Calculations on Bi2PtO4 [P-1] with r2SCAN+D4 yield a density ρ of 10.75 g/cm3. Calculations on CsZr12Si12Sb8Te4 [Fmmm] with r2SCAN+rVV10 yield a modulus of rigidity (G) of 32 GPa and an elastic modulus (E) of 78 GPa. With r2SCAN+rVV10, we obtain for Cs2TlBiSe3 [P213] a density ρ of 5.80 g/cm3, a formation energy with respect to competing phases of 42 meV atom⁻¹ and an E_coh of 2.97 eV/atom. With r2SCAN meta-GGA, we obtain for CaYGe3 [P21/m] a heat of formation of -0.7 eV/atom. With r2SCAN meta-GGA, we obtain for P3N3F6 [Pnma] a r2SCAN-calculated ε_inf of 2.14. With r2SCAN meta-GGA, we obtain for In2Cr3O12 [P21/c] an average volume per atom of 16 Å^3/atom. Calculations on Ag5AlS4 [I-4] with r2SCAN meta-GGA yield a calculated energy band gap of 0.9 eV. Calculations on NaGdI4 [P2/m] with PBEsol ΔSCF, scaled to measurement yield an estimated energy of the first Ce³⁺ 4f–5d absorption band of 3.05 eV. Calculations on a (401)-oriented Ca7Mg2N6 surface [C2/m] with r2SCAN+U yield a surface energy γ of 0.8 J/m^2. With r2SCAN meta-GGA, we obtain for Tl2ScSbSe4 [R-3m] a r2SCAN-calculated ε_inf of 13.00. Calculations on BaCaW2O8 [C2/m] with HSE06 hybrid DFT yield an average volume per atom of 19 Å^3/atom. Calculations on silver plumbite [C2/c] with G0W0 with spin-orbit coupling yield a calculated energy band gap of 2.0 eV. Calculations on niobium pentoxide [I4/m] with HSE06 hybrid DFT yield a calculated energy band gap of 3.7 eV. Experiment gives Nb2O5 (amorphous) a band gap of 3.4 eV. With r2SCAN+rVV10, we obtain for Cs4NaBiNbO3 [Cmc21] an average volume per atom of 38 Å^3/atom. Calculations on Ti7Nb2C6Sb2 [C2/m] with r2SCAN meta-GGA yield a bulk modulus B0 of 162 GPa. With r2SCAN meta-GGA, we obtain for KAl11O17 [P63/mmc] a density ρ of 3.27 g/cm3, a formation energy with respect to competing phases of -11 meV atom⁻¹ and an E_coh of 6.31 eV/atom. When it is measured, the density is 3.3 g/cm³ (β-alumina). Calculations on a (111)-oriented YIrB2 surface [Amm2] with r2SCAN meta-GGA yield a surface energy γ of 1.2 J/m^2. With r2SCAN meta-GGA, we obtain for LiZr3Pd2N [P4/mmm] a bulk modulus B0 of 136 GPa. Calculations on CsInS2 [C2/c] with r2SCAN+rVV10 yield a density ρ of 4.11 g/cm3, a formation energy with respect to competing phases of -62 meV atom⁻¹ and an E_coh of 3.61 eV/atom. Calculations on Y5Sn4 [Pnma] with DFT (PBEsol) yield a bulk modulus B0 of 66 GPa. With r2SCAN+U, we obtain for BeV2O6 [C2] a volume expansion upon Li insertion of 6.2 %, a V_avg for Li intercalation of 2.68 V, an energy of the Li-filled structure relative to competing phases of 92 meV atom⁻¹, a lithium uptake in atoms per formula unit of 1 and an average binding energy per Li atom in the voids of 2.68 eV. With r2SCAN meta-GGA, we obtain for a (001)-oriented LiTi2TaN4 surface [Pmma] a vacuum work function of 3.1 eV. Calculations on Cs2SrSiO4 [Pca21] with r2SCAN meta-GGA yield an average volume per atom of 20 Å^3/atom. With r2SCAN+rVV10, we obtain for Ag16Cd7TcSi8Te8Se24 [Cm] a density ρ of 5.67 g/cm3, a formation energy with respect to competing phases of 99 meV atom⁻¹, an E_coh of 3.27 eV/atom and a Fermi-level density of states of 0.00 per eV per atom.